DFT results

When AuCu3O2 (R-3m) (at 2.5 GPa) is calculated with PBE+D3(BJ) (remark: doubtful: it relaxed to a cell whose proportions differ from the given one's by over 8%), the volume is 13.6 Å3/atom. We ran PET-MAD-S 1.6 (machine-learned potential) on K3Na2Cl5 (Immm) (-0.5% uniaxial strain along [010]) and found that its volume is 27.3 Å3/atom. When Hg₂SSe (P6₃mc, hexagonal) is calculated with PET-MAD-S 1.6 (machine-learned potential), the volume is 27.9 Å3/atom. When elpasolite Cs2NaYF6 (Fm-3m) is calculated with PET-MAD-S 1.6+D3(BJ) (machine-learned potential), the volume is 18.1 Å3/atom. When AsGa₂AlN₄ (P-4m2, tetragonal) (under 9 GPa pressure) is calculated with PET-OMat-S (machine-learned potential), the volume is 11.8 Å3/atom. When In₂Ga₃N₅ (R3m, rhombohedral) is calculated with DFT-PBEsol, the volume is 13.0 Å3/atom. When Mn4InFeO7 (P63/mmc) is calculated with PBE+U, the volume is 13.4 Å3/atom. We ran DFT-PBEsol on Ag₃In (Cmmm, orthorhombic) and found that its volume is 18.3 Å3/atom. In experiments on Ag3In (Pm-3m), the volume is 17.79 Å³/atom (diffraction). We ran spline MEAM (force field) on open-framework Si (Si24) (Cmcm) (+3% biaxial strain in the (100) plane) and found that its volume is 21.9 Å3/atom. Experimentally, unstrained Si (Fd-3m) has a volume of 20.02 Å³/atom (298 K, diffraction). When CuAg₂AuSn₂ (P-3m1, trigonal) is calculated with PET-OMat-S (machine-learned potential), the volume is 19.6 Å3/atom. We ran PBE+D3(BJ) on Sn2Ge2S7Se (P3m1) and found that its volume is 21.3 Å3/atom. We ran MACE-MPA-0+D3(BJ) (machine-learned potential) on InGaN₂ (P3m1, trigonal) and found that its volume is 13.5 Å3/atom. We ran MACE-MPA-0+D3(BJ) (machine-learned potential) on LaPb₂NbO₆ (Amm2, orthorhombic) (+0.75% isotropic strain within the (001) plane) and found that its volume is 17.9 Å3/atom. We ran PET-OMat-S (machine-learned potential) on Hf₂ZrMoN₄ (P3m1, trigonal) (-1% isotropic strain within the (0001) plane) and found that its volume is 11.6 Å3/atom. We ran vdW-DF-cx on tantalum metal (Im-3m, cubic) and found that its volume is 17.8 Å3/atom. Experimentally, it has a volume of 18.01 Å³/atom (diffraction). When HfTa₃Si₄ (Pmm2, orthorhombic) (under 5 GPa pressure) is calculated with DFT-PBE, the volume is 16.1 Å3/atom. When In₂Ga₂SSe₃ (P3m1, trigonal) is calculated with PET-OMat-S+D3(BJ) (machine-learned potential), the volume is 26.1 Å3/atom. We ran PET-OMat-S (machine-learned potential) on Sc₆GaAlC₂ (P4/mmm, tetragonal) and found that its volume is 18.2 Å3/atom. When HgZnSeTe (R3m, rhombohedral) (uniaxial strain ∥ [0001]: -2%) is calculated with Stillinger-Weber (force field), the volume is 28.0 Å3/atom. We ran PET-OMat-S (machine-learned potential) on Au3TaSe2Te2 (Cmm2) and found that its volume is 30.9 Å3/atom. When Zr₃Ag₄Ge₂ (P-62m, hexagonal) is calculated with DFT (LDA), the volume is 17.6 Å3/atom. We ran DFT-PBEsol on Ba₃HfTi₂O₉ (P4/mmm, tetragonal) (under 3 GPa pressure) and found that its volume is 13.0 Å3/atom. We ran DFT-PBE on HfTaNb₄N₆ (P3m1, trigonal) and found that its volume is 10.9 Å3/atom. We ran WC on Sr₃O₂Te (P-3m1, trigonal) and found that its volume is 22.2 Å3/atom. When LaRu₄P₁₂ (Im-3, cubic) (-0.5% isotropic strain within the (001) plane) is calculated with optB88-vdW, the volume is 15.9 Å3/atom. We ran DFT-PBEsol on GaAl₃N₄ (Cm, monoclinic) (+1% isotropic strain within the (001) plane) and found that its volume is 10.8 Å3/atom. We ran MACE-MPA-0 (machine-learned potential) on Li₄H₃O₃Br (P2₁/m, monoclinic) and found that its volume is 12.9 Å3/atom. In the lab, it shows a volume of 12.19 Å³/atom (diffraction). We ran MACE-MPA-0 (machine-learned potential) on Ti₂CrMoAl₁₂ (P4/mmm, tetragonal) (uniaxial strain ∥ [100]: +1.5%) and found that its volume is 15.1 Å3/atom. We ran DFT-PBEsol on TiSnSi₈C₁₀ (R3m, rhombohedral) and found that its volume is 11.1 Å3/atom. We ran DFT-PBE on InCu₃O₂ (P2, monoclinic) (+2.4% isotropic strain within the (001) plane) and found that its volume is 16.3 Å3/atom. When OsO2 (P42/mnm) is calculated with PET-MAD-S 1.6 (machine-learned potential), the volume is 10.6 Å3/atom. Experimentally, it has a volume of 10.75 Å³/atom (diffraction). When ZrAlN₂ (P-3m1, trigonal) is calculated with DFT-PBE, the volume is 10.6 Å3/atom.